First-principles data

[PBEsol] tetragonal SnInNb6 [P-4m2], 2:2 superlattice: volume = 18.1 Å³/atom
[HSE06] galena (PbS): volume = 26.6 Å³/atom; vs lab value: volume 25.86 Å³/atom (120 K, diffraction)
[HSE06] orthorhombic Ga2Se3 [Imm2]: lattice constant a = 3.865 Å, lattice constant b = 11.70 Å, lattice constant c = 5.665 Å, density = 4.881 g/cm³, mean distance to the nearest neighbour = 2.385 Å, mean distance from Ga to its 4 nearest neighbours = 2.430 Å
[HSE06] hexagonal CuZr2P2 [P6_3/mmc]: calculated band gap = 0.00 eV
[r2SCAN] cubic AlIrFeHf [F-43m] (remark: doubtful): mean electron mass = 0.41 m_e
[r2SCAN] tetragonal BiGa2CoLa [P4/mmm]: energy of formation = -0.39 eV/atom
[AM05] AlB2-type TiB2 [P6/mmm]: density of states within about 0.4 eV of the Fermi level = 0.137 states/eV per atom
[SCAN+rVV10] orthorhombic NiCoTa4 [Cmme], 1:1 superlattice: density of states within about 0.4 eV of the Fermi level = 0.852 states/eV per atom